{"formula": "FeCu16Sr7O24", "sg": "Cm, No. 8", "xc": "r²SCAN+U", "remark": "the magnetic order is undecided", "largest site-resolved magnetic moment [μB]": 3.46, "μ_0M_s [T]": 0.07, "energy of the lowest non-ferromagnetic order relative to the ferromagnetic state [meV per magnetic atom]": -111}
{"formula": "Y2MnSbO7", "sg": "Imma", "xc": "r²SCAN", "largest site-resolved magnetic moment [μB]": 3.33, "μ_0M_s [T]": 0.00, "energy of the lowest non-ferromagnetic order relative to the ferromagnetic state [meV per magnetic atom]": -2}
{"formula": "Ga2Fe5Mn5", "sg": "C2/m, No. 12", "xc": "r²SCAN", "largest site-resolved magnetic moment [μB]": 3.80, "μ_0M_s [T]": 1.66, "abs(P(E_F)) [%]": 42, "energy of the lowest non-ferromagnetic order relative to the ferromagnetic state [meV per magnetic atom]": -32}
{"formula": "CrVO4-type FePO4", "xc": "HSE06", "largest site-resolved magnetic moment [μB]": 4.01, "μ_0M_s [T]": 0.00, "energy of the lowest non-ferromagnetic order relative to the ferromagnetic state [meV per magnetic atom]": -16, "lab value": "FePO4 (Pnma): ordered moment 4.15 μB (for Fe, at 2 K, by neutron diffraction, on a powder)"}
{"formula": "Sn2MnO6", "sg": "P4_2/mnm, No. 136", "xc": "HSE06", "largest site-resolved magnetic moment [μB]": 2.65, "μ_0M_s [T]": 0.35, "energy of the lowest non-ferromagnetic order relative to the ferromagnetic state [meV per magnetic atom]": 3}
{"formula": "Pd15MoSe32", "sg": "P-1", "xc": "r²SCAN", "remark": "the magnetic order is undecided", "largest site-resolved magnetic moment [μB]": 1.96, "μ_0M_s [T]": 0.03, "abs(P(E_F)) [%]": 23, "energy of the lowest non-ferromagnetic order relative to the ferromagnetic state [meV per magnetic atom]": 0.0}
{"formula": "TaScC", "sg": "P-3m1, No. 164", "xc": "r²SCAN", "largest site-resolved magnetic moment [μB]": 0.10, "μ_0M_s [T]": 0.00, "abs(P(E_F)) [%]": 0.00, "energy of the lowest non-ferromagnetic order relative to the ferromagnetic state [meV per magnetic atom]": -24}
{"formula": "Hf9S17", "sg": "P3m1, No. 156", "xc": "r²SCAN", "remark": "the magnetic order is undecided", "largest site-resolved magnetic moment [μB]": 0.06, "μ_0M_s [T]": 0.02, "abs(P(E_F)) [%]": 4}
{"formula": "MoY3O7", "sg": "C222_1, No. 20", "xc": "r²SCAN+U", "remark": "the magnetic order is undecided", "largest site-resolved magnetic moment [μB]": 0.53, "μ_0M_s [T]": 0.08, "energy of the lowest non-ferromagnetic order relative to the ferromagnetic state [meV per magnetic atom]": 0.0}
{"formula": "quadruple perovskite V4Cu3CaO12", "xc": "r²SCAN", "largest site-resolved magnetic moment [μB]": 0.68, "μ_0M_s [T]": 0.06, "abs(P(E_F)) [%]": 100}
{"formula": "Ag16Sn7TcTe8S16", "sg": "Fmm2", "xc": "r²SCAN+rVV10", "largest site-resolved magnetic moment [μB]": 0.54, "μ_0M_s [T]": 0.00, "energy of the lowest non-ferromagnetic order relative to the ferromagnetic state [meV per magnetic atom]": -1}
{"formula": "Y3GdTe4I4", "sg": "Cmm2, No. 35", "xc": "r²SCAN", "remark": "the magnetic order is undecided", "largest site-resolved magnetic moment [μB]": 7.02, "μ_0M_s [T]": 0.17, "energy of the lowest non-ferromagnetic order relative to the ferromagnetic state [meV per magnetic atom]": 0.0}
{"formula": "Ni6MnHf", "sg": "P6_3/mmc, No. 194", "xc": "r²SCAN", "largest site-resolved magnetic moment [μB]": 3.68, "μ_0M_s [T]": 0.68, "abs(P(E_F)) [%]": 28, "energy of the lowest non-ferromagnetic order relative to the ferromagnetic state [meV per magnetic atom]": 154}
{"formula": "Gd2CN3I", "sg": "Cmmm, No. 65", "xc": "r²SCAN", "largest site-resolved magnetic moment [μB]": 6.85, "μ_0M_s [T]": 0.00, "energy of the lowest non-ferromagnetic order relative to the ferromagnetic state [meV per magnetic atom]": -4}
{"formula": "Hg7Cd8MoSe8S8", "sg": "P1", "xc": "r²SCAN+rVV10", "largest site-resolved magnetic moment [μB]": 2.00, "μ_0M_s [T]": 0.00, "abs(P(E_F)) [%]": 0.00, "energy of the lowest non-ferromagnetic order relative to the ferromagnetic state [meV per magnetic atom]": -19}
{"formula": "Cr4Al3ZnMg4S16", "sg": "P2/m, No. 10", "xc": "HSE06", "remark": "the magnetic order is undecided", "largest site-resolved magnetic moment [μB]": 2.83, "μ_0M_s [T]": 0.00, "energy of the lowest non-ferromagnetic order relative to the ferromagnetic state [meV per magnetic atom]": -2}
{"formula": "ReHg3Mg8S12", "sg": "P1, No. 1", "xc": "r²SCAN", "largest site-resolved magnetic moment [μB]": 2.63, "μ_0M_s [T]": 0.00, "energy of the lowest non-ferromagnetic order relative to the ferromagnetic state [meV per magnetic atom]": -16}
{"formula": "CuNiCr2O8", "sg": "P-1", "xc": "r²SCAN+U+rVV10", "largest site-resolved magnetic moment [μB]": 1.65, "μ_0M_s [T]": 0.00, "energy of the lowest non-ferromagnetic order relative to the ferromagnetic state [meV per magnetic atom]": -20}
{"formula": "CdNi2O4", "sg": "I41/amd", "xc": "r²SCAN+U+rVV10", "largest site-resolved magnetic moment [μB]": 1.02, "μ_0M_s [T]": 0.31, "energy of the lowest non-ferromagnetic order relative to the ferromagnetic state [meV per magnetic atom]": 2}
{"formula": "trirutile MoCr2O6", "xc": "r²SCAN", "largest site-resolved magnetic moment [μB]": 2.30, "μ_0M_s [T]": 0.00, "energy of the lowest non-ferromagnetic order relative to the ferromagnetic state [meV per magnetic atom]": -30}
{"formula": "Cu2BiO4", "sg": "I4_1/a, No. 88", "xc": "r²SCAN+U", "largest site-resolved magnetic moment [μB]": 0.63, "μ_0M_s [T]": 0.00}
{"formula": "VTa5C6", "sg": "C2/m, No. 12", "xc": "r²SCAN", "largest site-resolved magnetic moment [μB]": 1.09, "μ_0M_s [T]": 0.00, "abs(P(E_F)) [%]": 0.00, "energy of the lowest non-ferromagnetic order relative to the ferromagnetic state [meV per magnetic atom]": -21}
{"formula": "Al2Cu4Ce", "sg": "I4/mmm, No. 139", "xc": "r²SCAN", "largest site-resolved magnetic moment [μB]": 0.72, "μ_0M_s [T]": 0.00, "abs(P(E_F)) [%]": 0.00}
{"formula": "RuSn11Ba4O16", "sg": "P1, No. 1", "xc": "r²SCAN", "largest site-resolved magnetic moment [μB]": 1.19, "μ_0M_s [T]": 0.00, "energy of the lowest non-ferromagnetic order relative to the ferromagnetic state [meV per magnetic atom]": -4}
{"formula": "Pt8Mn", "sg": "I4/mmm, No. 139", "xc": "r²SCAN", "largest site-resolved magnetic moment [μB]": 4.06, "μ_0M_s [T]": 0.48, "abs(P(E_F)) [%]": 12, "energy of the lowest non-ferromagnetic order relative to the ferromagnetic state [meV per magnetic atom]": 14}
{"formula": "MnHfF6", "sg": "Fm-3m", "xc": "r²SCAN+U", "largest site-resolved magnetic moment [μB]": 4.29, "μ_0M_s [T]": 0.00, "energy of the lowest non-ferromagnetic order relative to the ferromagnetic state [meV per magnetic atom]": -1}
{"formula": "IrNiF6", "sg": "R-3, No. 148", "xc": "r²SCAN", "largest site-resolved magnetic moment [μB]": 1.73, "μ_0M_s [T]": 0.36, "energy of the lowest non-ferromagnetic order relative to the ferromagnetic state [meV per magnetic atom]": 7}
{"formula": "TaBa2S4", "sg": "I4/mmm, No. 139", "xc": "r²SCAN+rVV10", "largest site-resolved magnetic moment [μB]": 0.26, "μ_0M_s [T]": 0.00, "abs(P(E_F)) [%]": 0.00, "energy of the lowest non-ferromagnetic order relative to the ferromagnetic state [meV per magnetic atom]": -23}
{"formula": "Pt2Y3", "sg": "R-3, No. 148", "xc": "r²SCAN+rVV10", "remark": "the magnetic order is undecided", "largest site-resolved magnetic moment [μB]": 0.02, "μ_0M_s [T]": 0.03, "abs(P(E_F)) [%]": 5}
{"formula": "MnZr7Mo8O32", "sg": "P1", "xc": "r²SCAN+U", "largest site-resolved magnetic moment [μB]": 3.65, "μ_0M_s [T]": 0.43, "energy of the lowest non-ferromagnetic order relative to the ferromagnetic state [meV per magnetic atom]": 3}
{"formula": "WGdGe", "sg": "P4/nmm, No. 129", "xc": "r²SCAN", "largest site-resolved magnetic moment [μB]": 7.22, "μ_0M_s [T]": 1.46, "abs(P(E_F)) [%]": 36, "energy of the lowest non-ferromagnetic order relative to the ferromagnetic state [meV per magnetic atom]": 8}
{"formula": "Ga3Sc10Sb3", "sg": "P-62m, No. 189", "xc": "r²SCAN", "remark": "the magnetic order is undecided", "largest site-resolved magnetic moment [μB]": 0.09, "μ_0M_s [T]": 0.03, "abs(P(E_F)) [%]": 9, "energy of the lowest non-ferromagnetic order relative to the ferromagnetic state [meV per magnetic atom]": 1}